First-principles data

Crystal	Symmetry	System	measured	Method	Remark	Result
ordered Hf₀.₅Zr₀.₅TiAs	I4mm	-	-	DFT-r2SCAN	-	bulk modulus 148 GPa
Mg₃Au₆In intermetallic	P2₁/m	neutral Mg vacancy	-	DFT-r2SCAN	-	change of the net moment by a vacancy 0.00 μB
barium niobium oxide Ba₂Nb₅O₉	P4/mmm	(001) surface, slab: large	-	learned potential, on a structure that it relaxed and DFT didn't	-	adsorption energy of F by a learned potential, on a structure that it relaxed and DFT didn't -2.445 eV
tetragonal yttrium disilicide	-	H interstitial defect	-	DFT-r2SCAN	-	binding energy of one added H atom -0.75 eV; volume that one added H atom takes up 2.9 Å³; change of the cell's net moment with one H atom added 0.00 μB
calcium europium indium nitride Ca₂Eu₂In₂N	I4₁/amd	(101) surface	-	DFT-r2SCAN	-	surface energy 0.75 J/m²
terbium cobalt carbide TbCoC₂	Amm2	-	-	DFT-r2SCAN	-	volume 12.0 Å³ per atom
ordered Mg₀.₂₅Hg₀.₅Cd₀.₂₅Se	I4̄2m	N interstitial defect	-	r²SCAN+rVV10, against HSE06's band edges	-	defect's donor level, below the conduction-band bottom 0.31 eV; defect's deepest level, from the nearer band edge 0.31 eV
ordered In₀.₇₅Ga₀.₂₅Sb	P4̄3m	(110) surface	-	RPBE	on (110), next to In	barrier to splitting gaseous CO2 in RPBE 1.47 eV; transition-state energy for splitting CO2 in RPBE 1.47 eV
half-Heusler SnPdZr	-	-	-	DD-r²SCANH with spin-orbit coupling	-	excess of the least direct gap over the band gap by DD-r2SCANH 0.69 eV
Ti₈ON₃	C2/m	-	-	DFT-PBEsol	-	formation energy -1.54 eV per atom
zinc-blende GaBi	F-43m	-	-	r²SCAN+rVV10	-	volume 31.5 Å³ per atom
lithium tungsten nitride Li₃W₂N₅	I4₁	-	-	DFT-r2SCAN	-	net magnetic moment 0.00 μB per atom
Pt2Cu	Pnma	(102) surface	-	DFT-r2SCAN	-	adsorption energy of whole H2S in r2SCAN -0.92 eV
AlSiTe₃	P3̄1m	-	-	r²SCAN+rVV10	-	calculated least direct gap 1.55 eV
yttrium arsenide Y₄As₃	R3̄m	-	-	r²SCAN+D4	-	elongation of the equilibrium shape 1; flatness of the equilibrium shape 1.19; mean surface energy of the equilibrium shape 0.85 J/m²; formation energy of a 5 nm particle -1.314 eV per atom
rhombohedral germanium(II) telluride	-	(112̄0) surface	-	the study of adsorption in HSE06+D4 (starting from r²SCAN+rVV10's structures)	-	adsorption energy of O by HSE06+D4 1.31 eV
Fe₈Ga intermetallic	I4/mmm	(310) surface	-	DFT-r2SCAN	-	surface energy 2.32 J/m²
titanium nitride Ti₆N	P3̄1c	(21̄1̄2) surface	-	DFT-r2SCAN	-	work function 3.96 eV
silver cadmium aluminum oxide AgCd₂AlO₄	I4̄2m	-	-	DFT-r2SCAN	-	net magnetic moment 0.00 μB per atom
dinickel boride	I4/mcm	-	density 7.9 g/cm³ (CuAl2 type)	r²SCAN+rVV10	-	density 8.38 g/cm³; energy above competing phases -24 meV/atom; cohesive energy 5.67 eV/atom; states at Fermi level 0.57 per eV per atom
ErWC2	Pnma	(001) surface	-	DFT-r2SCAN	-	surface energy 2.06 J/m²
Al₂TeS₂	I4₁md	(101) surface	-	DFT-r2SCAN	may be polar	surface energy 0.74 J/m²
gold oxide AuO	C2/m	Li interstitial defect	-	a hydrogen-like model (on r²SCAN+rVV10's band mass)	a hydrogen-like estimate	defect's donor level, below the conduction-band bottom 0.12 eV; defect's deepest level, from the nearer band edge 0.12 eV
magnesium telluride	F4̄3m	-	band gap 3.67 eV (2 K)	vdW-DF3-opt2	-	calculated band gap 2.30 eV
Zr₁₅Y₁₆SiO₅₆	R3̄m	-	-	DFT-HSE06	-	calculated band gap with spin-orbit coupling 4.24 eV
cesium cadmium sulfide Cs₂CdS₂	Ibam	-	-	r²SCAN+rVV10	-	calculated band gap 2.85 eV
lead lanthanum telluride PbLa₂Te₄	I4̄2d	(100) surface	-	DFT-r2SCAN	perhaps lowered by a distortion	surface energy 0.46 J/m²
Zr3C2N	P-3m1	-	-	DFT-r2SCAN	-	net magnetic moment 0.00 μB per atom
Zr₃ZnGa₃ intermetallic	Cmcm	-	-	DFT-r2SCAN	-	density 7.08 g/cm³; energy above competing phases 58 meV/atom; cohesive energy 4.46 eV/atom; states at Fermi level 0.60 per eV per atom
ilmenite-type lithium metaniobate	R3̄	F interstitial defect	-	DFT-r2SCAN	-	volume that one added F atom takes up 7.7 Å³; change of the cell's net moment with one F atom added 1 μB
TiSc₈Si₇O₂₈	Cm	NM calculation	-	r²SCAN0	-	formation energy -3.54 eV per atom
magnesium zinc sulfide Mg₂ZnS₃	Cc	Sb atom occupying a S lattice site	-	r²SCAN, against HSE06's band edges	-	defect's donor level, below the conduction-band bottom 2.81 eV; defect's acceptor level, above the valence-band top 2.24 eV; defect's deepest level, from the nearer band edge 1.86 eV